| formula | space group | system | functional | remark | result | experimental value |
|---|---|---|---|---|---|---|
| monoclinic CaPdSi | P2_1/c | Co replacing Pd, 1 of 8 replaced | r2SCAN meta-GGA | - | DOS near EF (about ±0.4 eV) 0.357 states/eV per atom | - |
| TaSi2 | P3212 | Au substituting for Si, 1 in 18 | WC | - | DOS near EF (about ±0.4 eV) 0.282 states/eV per atom | - |
| cubic InNiSb | F-43m | neutral In-site vacancy, 24-site supercell | optB88-vdW | doubtful | DOS near EF (about ±0.4 eV) 0.449 states/eV per atom | - |
| rhombohedral Mo2Cr3Fe | R-3m | W replacing Mo, 1 of 8 replaced | r2SCAN meta-GGA | - | DOS near EF (about ±0.4 eV) 1.264 states/eV per atom | - |
| tetragonal Hf4Ni3P8 | P-4m2 | Zr replacing Hf (10-fold site), Zr doping level: 25% | rev-vdW-DF2 | - | DOS near EF (about ±0.4 eV) 0.416 states/eV per atom | - |
| monoclinic Sn2GeSi | Cm | neutral Si-site vacancy (site 3 of 3), 24-site supercell | HISS | - | DOS near EF (about ±0.4 eV) 0.138 states/eV per atom | - |
| cubic Pt3Bi2Se2 | I2_13 | Br replacing Se, 1 of 8 replaced | HISS | - | DOS near EF (about ±0.4 eV) 0.180 states/eV per atom | - |
| MnRhSb | F-43m | - | LAK | - | DOS near EF (about ±0.4 eV) 0.567 states/eV per atom; spin polarisation of the electronic states near the Fermi level 9.05 %; maximum atom-resolved spin moment 4.066 Bohr magnetons | - |
| tetragonal TaTiNb2Zn12 | I4/mmm | - | DFT (PBEsol) | - | DOS near EF (about ±0.4 eV) 0.439 states/eV per atom; Voigt–Reuss–Hill shear modulus 74.76 GPa; polycrystalline Young's modulus (Hill) 189.4 GPa; maximum phonon frequency at Γ (simulation cell) 270.1 1/cm; mixing energy relative to TaNbZn6 and TiNbZn6 in the P4/mmm structure -3.536 meV atom⁻¹; VRH Poisson's ratio 0.267 | - |
| tetragonal Y4SiAs2Se | I-4m2 | Bi replacing Se, 1 of 8 replaced | BLYP | - | DOS near EF (about ±0.4 eV) 0.252 states/eV per atom | - |
| rhombohedral Y2PTe | R3m | - | r2SCAN+SOC | - | DOS near EF (about ±0.4 eV) 0.424 states/eV per atom | - |
| wüstite (FeO) | - | - | PBEsol+SOC | - | DOS near EF (about ±0.4 eV) 0.777 states/eV per atom; maximum atom-resolved spin moment 3.602 Bohr magnetons; max. abs. orbital moment on a single atom 0.066 Bohr magnetons | ordered moment 4.03 μB (for Fe, for the composition Fe₀.₉₉O, at 8 K, by neutron diffraction, on a powder) |